Crystal & Space group & Case & Functional & Remark & Result & experimental value \\
\hline
AgCuIn4 & Cccm & neutral Cu self-interstitial, 36-atom supercell, referenced to the pure elements & r²SCAN+SOC & doubtful: it includes the strain energy of another functional's geometry & ΔEf 0.7 eV & - \\
ZrFe4SiGe & Cmmm & - & MACE-MPA-0 (machine-learned potential) & - & shear sound speed (polycrystalline) 2.900 km s⁻¹; elastic Debye temperature θD 409.6 K & - \\
TmSeO3Cl(010) surface & Pnma & t_film = 6.9 Å & HSE & - & EA 3.7 eV & - \\
LaGaOS2 & Pbcm & As substitutional on O, 1-in-8 replacement & GGA-PBEsol & - & calculated width of the largest electronic gap close to EF 1.290 eV; calculated E_LUMO − E_HOMO 0.236 eV & undoped LaGaOS2 (Pbcm): band gap = 3.0 eV (diffuse reflectance) \\
Co4Ga & I4/m & - & WC & - & magnetic moment per atom 1.0 μB/atom & - \\
CrRh2Se4 & P-1 & neutral Se vacancy (4-fold site), 28-atom cell, from the pure elements & MACE-MPA-0 (machine-learned potential) & - & ΔEf 2.0 eV & - \\
CoNi(11-20) surface & P-6m2 & t_film = 6.1 Å & GGA-PBEsol & - & work function Φ 4.6 eV & - \\
ordered K0.5Na0.5NbO3 & P4/mmm & - & HSE & - & volume 12 A^3/atom & - \\
Cs3H2F(110) surface & I4/mmm & t_film = 9.2 Å & HSE & - & calculated lowest direct band-gap energy E_dir 3.512 eV & - \\
ordered In0.25Ga0.375Al0.375Sb & P1 & neutral In-on-Al antisite defect (site 2 of 3), 32-atom supercell, referenced to the pure elements & optB88-vdW & doubtful: it includes the strain energy of another functional's geometry & ΔEf 0.5 eV & - \\
Zr2PtGe2 & C2/m & - & GGA-PBEsol & - & volume 18 A^3/atom & - \\
Mg2B(11-20) surface & P-3m1 & t_film = 6.3 Å & MGGAC & - & density of states within about 0.2 eV of the Fermi energy 0.275 states/eV per atom & - \\